DFT results

* orthorhombic ZnAg2SiTe4 (space group No. 31), temperature: 600, bands: hse06, doping: 19: Boltzmann transport at a constant relaxation time (r²SCAN's bands fitted to HSE06's, with spin-orbit coupling) Seebeck coefficient at 600 K and a hole concentration of 10¹⁹ cm⁻³ in the constant relaxation time approximation 300 μV/K, hole inertial (conductivity) effective mass at 600 K for p = 10¹⁹ cm⁻³ 0.49 mₑ, p-type complexity factor Nv*K* at 600 K and p = 10¹⁹ cm⁻³ 1.1, maximum p-type power factor at 600 K (τ = 10 fs) 10.8 μW/(cm K²), best-axis power factor S²σ at optimal hole doping at 600 K for a relaxation time of 10 fs 19.7 μW/(cm K²), p-type power factor anisotropy at 600 K (best-axis peak over worst-axis value at the same doping) 3.2
* monoclinic Al3SiP2ON7 (space group No. 6), (1 0 -1)-oriented surface: r2SCAN specific surface energy 1.9 J/m2
* orthorhombic YSe2S (space group No. 63): r²SCAN+rVV10 magnetic moment 0.0 μ_B/atom
* orthorhombic SrSnO3 (space group Pnma): HSE06 volume 13 Å³/atom [expt.: volume 13.13 Å³/atom (diffraction)]
* tetragonal LiBO2 (space group No. 122): r2SCAN shear modulus 121 GPa, Young's modulus E 293 GPa
* Rb3AgAu3 (space group Imm2): r²SCAN, for the best-conducting or the mean polarisation Epl of the lowest plasmon mode (best-conducting or average polarization) 1.12 eV
* orthorhombic VGaO4 (space group No. 63): r²SCAN+U formation energy -2.3 eV atom⁻¹
* orthorhombic Li2GeSe3 (space group No. 36): r²SCAN+rVV10 calculated density 3.85 g cm⁻³, decomposition energy ΔEd (compound minus competing phases) 23 meV atom⁻¹, cohesive energy per atom 3.43 eV atom⁻¹
* orthorhombic ZrBi2O4F2 (space group No. 41): HSE06, with r²SCAN's spin-orbit correction computed energy gap of the photodiode's absorbing layer 3.78 eV
* trigonal Bi7Te10I (space group No. 156): r²SCAN+rVV10 shear modulus 17 GPa, Young's modulus E 41 GPa
* cubic Ga10Sr4Ge13 (space group No. 217): r2SCAN calculated density 5.47 g cm⁻³, decomposition energy ΔEd (compound minus competing phases) 14 meV atom⁻¹, cohesive energy per atom 3.50 eV atom⁻¹, D(EF) 0.47 per eV per atom
* TiTaRe2 (space group R-3m), (11-23) surface: PBEsol work function φ 4.3 eV
* Rb2BiTaO6 (space group Fm-3m): G0W0 from r²SCAN, with spin-orbit coupling where it matters, averaged at 300 K, over all directions mean G₀W₀ electron effective mass 0.27 mₑ
* monoclinic Bi3TlTe2I6 (space group No. 5), (1 1 0)-oriented surface: r²SCAN+rVV10 specific surface energy 0.2 J/m2
* triclinic TiCuO3 (space group No. 2), gap: own, wavelength: 193, period: 100, width: 30, height: 150: r²SCAN+U, with independent particles n (film, λ = 193 nm) 2.42, 193 nm k value of the film 1.06
* orthorhombic ZnTeO3 (space group No. 61), temperature: 300: HSE06 c-axis κl at T = 300 K obtained by solving the BTE at the HSE06 level 1.24 W/(m K)
* monoclinic GaRbSi7P2 (space group No. 11), temperature: 300: HSE06 c-axis κl at T = 300 K obtained by solving the BTE at the HSE06 level 2.23 W/(m K)
* Be3AlPSe3 (space group Pmc21), (010) surface: r2SCAN specific surface energy 0.4 J/m2
* tetragonal SnTiO4 (space group No. 119): HSE06 volume 12 Å³/atom
* triclinic Zr12O23 (space group No. 1): r2SCAN shear modulus 85 GPa, Young's modulus E 216 GPa
* orthorhombic BaGe2PN5 (space group No. 33): r²SCAN+rVV10 magnetic moment 0.0 μ_B/atom
* monoclinic ZrSe2S (space group No. 11), carriers: both: HSE06 p-type Fermi surface complexity factor calculated with the HSE06 hybrid functional 3.6, assured p-type complexity factor at the HSE06 level 3.6, smallest HSE06-calculated vertical energy distance from the hole band to the next band near the VB edge 0.02 eV, directional contrast between electrons and holes in HSE06 77.4, larger of the average electron and hole effective masses in HSE06 1.66 mₑ
* trigonal SnGa5RbP6 (space group No. 156), temperature: 300: HSE06 lattice thermal conductivity along the most conductive direction at 300 K from the Boltzmann transport equation with HSE06 14.52 W/(m K), mean phonon thermal conductivity κph at 300 K for isotopically pure material (Boltzmann transport, HSE06) 11.01 W/(m K), proportion of heat-carrying phonon scattering due to 4-phonon interactions at 300 K (Peierls-Boltzmann equation, HSE06 hybrid functional) 13.4 %, cutoff MFP giving half of the total lattice thermal conductivity at 300 K by the BTE with the HSE06 hybrid functional 48.2 nm, BTE-calculated a-axis lattice thermal conductivity κL at T = 300 K at the HSE06 level 14.52 W/(m K), BTE-calculated LTC along the b axis at 300 K using HSE06 14.52 W/(m K)
* hexagonal IrOsRe6 (space group No. 187): time-dependent LDA position of the main maximum of −Im(1/ε) in TD-DFT 29.3 eV